With PBE, we obtain for a (100) film of CoAl6 (approx. thickness: 9 Å, orientation: {310} (parent cubic basis), substitution: Ru for outermost Al) an E_vac − E_F of 4.61 eV.

Calculations on Mg substituting for In in In2Ge2O7 (Fd-3m) (1 in 8) with PBE yield an energy of substitution of -0.87 eV.

With SevenNet-0 (machine-learned potential), we obtain for a neutral O vacancy (6-fold site) in hexagonal La2O3 (P-3m1) (30-atom cell, O-rich) an energy of formation of 5.99 eV.

Calculations on a sheet of trigonal HfSSe (P3m1, no. 156) (layer count 2) with HSE06@PBE yield a calculated energy gap of 1.44 eV.

With PBE, we obtain for Bi on the Sn site in orthorhombic ordered Sn0.25Ge0.25Si0.5O2 (Pmmm, no. 47) (sublattice concentration 1/4) (remark: doubtful: the moment doesn't fit the electron count, so bands are partly filled on this k-mesh) a total magnetic moment per cell of 0.781 μ_B and a highest spin magnetic moment among all atomic sites of 0.166 μ_B.

With PBE, we obtain for the zinc blende ZnS (110) surface (F-43m, no. 216) (11.4 Å thick film) an ionization energy of 6.02 eV. When it is measured, the ionisation energy is 7.5 eV ((110) face, photoemission).

Calculations on the (11-20) surface of NiPd (R-3m) (5.4 Å film) with PET-OMat-S (machine-learned potential) yield a specific surface energy of 1.77 J m⁻².

With LDA, we obtain for rhombohedral GeSb2Te4 (R3m, no. 160) a cell volume per atom of 29.9 Å^3/atom.

With PBE, we obtain for orthorhombic ordered Sn0.5Ge0.5O2 (Pmn21, no. 31) a formation energy of -1.56 eV atom⁻¹.

Calculations on orthorhombic Ti2ZrVGe2Si6 (C222, no. 21) with PBE (remark: doubtful: it includes the strain energy of another functional's geometry) yield a TiVGeSi3–TiZrGeSi3 mixing energy (C222 endmembers as reference) of 11.32 meV atom⁻¹.

With PBE+D3(BJ), we obtain for a sheet of monoclinic ordered W0.5Mo0.5S1.25Te0.75 (Cm, no. 8) (layer count 2) (remark: doubtful) an E_vac − E_CBM of 3.47 eV.

Calculations on the (110) surface of alpha-CsCl (Pm-3m) (11.5 Å film) with PET-OMat-S (machine-learned potential) yield a specific surface energy of 0.14 J m⁻².

Calculations on the (0001) surface of alpha-Zr (P63/mmc) (15.4 Å film) with PBEsol yield a specific surface energy of 1.77 J m⁻². Experimentally, Zr (α (hcp), P63/mmc) has a mean surface energy of 1.9 J/m².

Calculations on orthorhombic ScNbB2 (Pmn21, no. 31) with PBE yield an average DOS within approximately ±0.2 eV of the Fermi level of 0.592 states/eV per atom.

Calculations on a neutral Ge-on-Si antisite defect in trigonal Ge5Si (P3m1, no. 156) (supercell size: 24 atoms, chemical potential limit: Si-rich) with PET-OMAD-S (machine-learned potential) yield an energy of formation of -0.05 eV.

Calculations on monoclinic ordered Ga0.2Al0.8As (Cm, no. 8) with PET-OMat-S (machine-learned potential) yield a K_0 of 65 GPa.